DFT results

* Be$_5$Sb$_2$Te$_4$ (I$\bar{4}$m2): r2SCAN+rVV10 magnetic moment per atom 0.00 μB/atom
* NbHf$_5$Sc$_2$N$_8$ (I4/mmm): DFT-r2SCAN cell volume per atom 11.4 Å^3/atom
* Ga$_2$BAs$_3$ (Cc): DFT-HSE06 calculated band gap E$_g$ 1.58 eV
* CsTlBr4 (P21/c): a fit to the RPA's screening (on r2SCAN's bands) inverse range of the dielectric screening 1.15 Å⁻¹
* Ga$_6$Mg$_3$As$_8$ (Pmm2): DFT-r2SCAN calculated density 4.63 g/cm³, atomisation energy per atom 3.10 eV per atom
* Zn$_2$SiO$_4$-V: DFT-r2SCAN cell volume per atom 9.9 Å^3/atom [expt.: volume 9.90 Å³/atom (diffraction)]
* Bi$_5$La$_3$O$_8$I$_8$ (Cmm2): r2SCAN+rVV10 calculated density 7.14 g/cm³, energy relative to the most stable decomposition products 2 meV per atom, atomisation energy per atom 4.34 eV per atom
* SnSr$_2$SiN$_4$ (P2$_1$): HSEsol calculated min. direct gap 3.79 eV, calculated density 5.43 g/cm³, energy relative to the most stable decomposition products 43 meV per atom
* PuO$_6$S (P$\bar{1}$): r2SCAN+rVV10 cell volume per atom 14.0 Å^3/atom
* HfIr5Ga2 (P4/mmm): DFT-r2SCAN K$_0$ 274 GPa
* BiTaO4 (Pnna): HSE06 with spin-orbit coupling calculated band gap E$_g$ 4.18 eV [expt.: BiTaO4 (phase not stated): band gap 2.7 eV]
* Ga$_2$MgLuSrSe$_6$F (P312): r2SCAN+rVV10 ΔE$_f$ -1.61 eV per atom
* Cr$_2$KTe$_4$ (R$\bar{3}$m): r2SCAN+rVV10, harmonic lowest zone-centre optical mode frequency calculated with r2SCAN (negative if imaginary) 27 cm⁻¹, highest zone-centre mode frequency from r²SCAN, neglecting LO–TO splitting 225 cm⁻¹, ω$_{min}$ at cell-doubling q-points (r2SCAN, negative if imaginary) 13 cm⁻¹, r²SCAN minimum phonon frequency (negative if imaginary, otherwise set to 0) 0 cm⁻¹, highest lattice vibrational frequency from the r2SCAN meta-GGA 228 cm⁻¹, r²SCAN mean phonon frequency 129 cm⁻¹
* spinel MnO$_2$: r2SCAN+U cell volume per atom 10.9 Å^3/atom [expt.: MnO2 (P42/mnm): volume 9.21 Å³/atom (diffraction)]
* Be$_4$Zn$_2$CdMgTe$_8$ (P$\bar{4}$): DFT-r2SCAN ΔE$_f$ -0.55 eV per atom
* GaMg$_2$AgS$_4$ (I$\bar{4}$2m), (102) facet: DFT-r2SCAN E$_{surf}$ 0.60 J/m²